Simulation summary

Crystal, Symmetry, System, Theory, Result, measured
MgCd2Zn2O5, "Cm, monoclinic", "Ga-on-Cd substitution (site 1 of 2), sublattice concentration 1/10", DFT-HSE06, theoretical widest gap near the Fermi level 1.811 eV; theoretical gap between filled and empty levels 0.000 eV, -
RbVP2S7, "C2, monoclinic", -, DFT-HSE06, theoretical widest gap near the Fermi level 2.338 eV; theoretical gap between filled and empty levels 2.338 eV; largest spin moment on one atom 1.842 μB, -
In3Ga2AlSb6, "Pm, monoclinic", "Si-on-Sb substitution (next to 1 Ga and 3 In), sublattice concentration 1/12", DFT-HSE06, theoretical widest gap near the Fermi level 0.642 eV; theoretical gap between filled and empty levels 0.000 eV, -
NaLiZnO2, "P3m1, trigonal", -, r²SCAN+D3(BJ)-ATM, theoretical widest gap near the Fermi level 2.364 eV; theoretical gap between filled and empty levels 2.364 eV, -
C-type Lu2Si2O7, -, -, r²SCAN+rVV10, theoretical widest gap near the Fermi level 5.225 eV; theoretical gap between filled and empty levels 5.225 eV, "optical gap = 7.15 eV (10 K, exciton peak in synchrotron VUV luminescence excitation)"
Cs3MoO3F3, "R3, rhombohedral", "P-on-O substitution, sublattice concentration 1/9", B3LYP, theoretical widest gap near the Fermi level 1.918 eV; theoretical gap between filled and empty levels 1.918 eV; net spin moment of the cell 1 μB; largest spin moment on one atom 0.505 μB, -
stannite Cu2ZnSnS4, -, "Si-on-Sn substitution, sublattice concentration 1/4", DFT-r2SCAN, theoretical widest gap near the Fermi level 0.543 eV; theoretical gap between filled and empty levels 0.543 eV, -
NaSrAs, F-43m, "neutral Li interstitial, 24-atom cell", DFT-HSE06, theoretical widest gap near the Fermi level 1.523 eV; theoretical gap between filled and empty levels 0.000 eV, -